potassium magnesium iridium chloride (KMgIrCl6) (space group P312, no. 149); DFT-PBEsol; ρ_calc: 3.289 g/cm^3; average nearest-neighbour interatomic distance: 2.444 Å; lattice constant a: 6.246 Å; length of lattice vector c: 6.998 Å; avg. NN distance at the K site (6 neighbors): 3.118 Å
intermetallic TaV2Cr4Mo (space group Pmmm, no. 47); MACE-MPA-0 (machine-learned potential); bulk modulus: 241 GPa
calcium gold arsenide (CaAu4As2) (space group R-3m, no. 166); DFT-PBEsol; E_form: -0.3 eV/atom
Pt4GeTe5 (space group R-3m, no. 166), +1.2% biaxial strain parallel to (11-20); HISS; theoretical band-gap energy: 0.0 eV
intermetallic Sc4PtAu2Ga (space group R-3m, no. 166); TM; D(E) averaged from about 0.2 eV below to about 0.2 eV above E_F: 0.682 states/eV per atom
C16H8Br2N2O2 (space group P21/c, no. 14); MACE-MPA-0+D3(BJ) (machine-learned potential); average volume per atom: 12 Å³ per atom [experiment: volume 11.51 Å³/atom (298 K, diffraction)]
CoNi2Rh3Al6 (space group Pm); DFT-PBEsol; average volume per atom: 12 Å³ per atom
calcium nickel sulfide (Ca4NiS6) (space group R-3c, no. 167); SCAN+rVV10; average volume per atom: 21 Å³ per atom